PET-MAD-S 1.6 (machine-learned potential) gives Sc2CS (space group No. 194) a V/N of 15.4 Å^3/atom.
HSE predicts that ordered In0.4Ga0.4Al0.2Sb (space group No. 44) has a calculated band gap of 0.69 eV.
Experimentally, GdVO4 (I41/amd) has a volume of 13.86 Å³/atom (293 K, diffraction). PBE0 gives zircon-type GdVO4 a V/N of 13.7 Å^3/atom.
DFT-LDA gives SnGeBi2Te5 (space group R3m) a ΔE_f of -0.16 eV atom⁻¹.